Computed values

At the PBEsol level, Ag3Zn3Pb2 [Pmm2] (remark: doubtful: it includes the strain energy of another functional's geometry) shows a formation enthalpy of 0.09 eV atom⁻¹.
In experiments on MgO (Fm-3m), the volume is 9.44 Å³/atom (diffraction). According to r2SCAN+D3(BJ), MgO [Fm-3m] has a volume per atom of 9.2 Å3/atom.